First-principles data

Formula	Symmetry	Functional	Cell volume per atom [A^3/atom]	experiment
Mn2OCl2	Fddd, no. 70	r²SCAN+U+rVV10	17.9	-
LaRu2B2	I4/mmm	DFT (r2SCAN)	16.1	-
LiPaF6	Fm-3m	DFT (r2SCAN)	17.4	-
RbOH·2H2O	P4mm, no. 99	DFT (PBEsol)	9.8	-
tavorite LiMg(SO4)F	-	hybrid DFT (HSE06)	11.1	-
LiLuMo2O8	I-4, no. 82	r²SCANh	11.7	-
Cr3ReN	P4/mmm	DFT (r2SCAN)	11.5	-
Cs3Au2Cl	Cmcm, no. 63	r²SCAN+rVV10	38.8	-
TiV2B2C	Pmmn, no. 59	DFT (r2SCAN)	9.5	-
Hg3Se2Cl2	I2_13, no. 199	HSE06+D3	26.2	volume = 26.56 Å³/atom (diffraction)
trinickel phosphide (Ni3P)	I-4, no. 82	DFT (PBE)	11.0	volume = 10.98 Å³/atom (diffraction)
TiReF8	Cmmm, no. 65	hybrid DFT (HSE06)	13.2	-